Simulation summary

Q: What does MACE-MPA-0 (machine-learned potential) give for Li2ZrWO6 (R3, #146)?
A: The bulk modulus B0 is 111 GPa.

Task: estimate the EAM (force field) result for FeCo2Ni (P4/mmm, #123).
Answer: bulk modulus B0 161 GPa

Task: estimate the rVV10 result for Ge2Sc2Te5 (P-3m1).
Answer: bulk modulus B0 36 GPa

Experiment gives NaNO3 (R-3c) a bulk modulus of 25.8 GPa (static compression).
Q: What does SevenNet-0 (machine-learned potential) give for nitratine (sodium nitrate)?
A: The bulk modulus B0 is 28 GPa.

Task: estimate the PET-MAD-S 1.6 (machine-learned potential) result for ordered AlP0.5Sb0.5 (P4/mmm, #123).
Answer: bulk modulus B0 80 GPa

In experiments on Si (Ia-3), the bulk modulus is 117 GPa (Si-III (bc8), pressure derivative fixed at 5, compression).
Task: estimate the MACE-MPA-0 (machine-learned potential) result for Si (Ia-3).
Answer: bulk modulus B0 67 GPa

Q: What does DFT (PBE) give for VZn3 (Pm-3m, #221)?
A: The bulk modulus B0 is 120 GPa.

Q: What does CHGNet 0.3.0 (machine-learned potential) give for MoSTe (F-43m, #216)?
A: The bulk modulus B0 is 22 GPa.

Q: What does PET-OMAD-S (machine-learned potential) give for HfTi3Si3Ge (Pm, #6)?
A: The bulk modulus B0 is 141 GPa.

Q: What does PET-OMat-S (machine-learned potential) give for In4Ga2SbAs5 (C2, #5)?
A: The bulk modulus B0 is 49 GPa.

In experiments on KZnF3 (Pm-3m), the bulk modulus is 79.97 GPa (cubic perovskite, 295 K, adiabatic, from single-crystal elastic constants, ultrasonic pulse).
Task: estimate the PET-OMat-S (machine-learned potential) result for perovskite potassium zinc fluoride (Pm-3m, #221).
Answer: bulk modulus B0 71 GPa

Task: estimate the MACE-MPA-0 (machine-learned potential) result for Cd3CTe (Pmmm) (remark: doubtful: it relaxed to a cell whose proportions differ from the given one's by over 8%).
Answer: bulk modulus B0 51 GPa

As measured, SrTiO3 (Pm-3m) has a bulk modulus of 183 GPa (cubic, polycrystal, 293 K, isotropic average from single-crystal data).
Task: estimate the DFT (PBE) result for cubic strontium titanate.
Answer: bulk modulus B0 170 GPa

Q: What does MACE-MPA-0 (machine-learned potential) give for Ag2LiScF6 (Fm-3m, #225) (pressure: 6 GPa)?
A: The bulk modulus B0 is 86 GPa.

Q: What does MACE-MPA-0 (machine-learned potential) give for ordered Sn1.5Si0.5Pb (P3m1, #156)?
A: The bulk modulus B0 is 36 GPa.

Task: estimate the PW91 result for LaH2F (P6/mmm, #191).
Answer: bulk modulus B0 56 GPa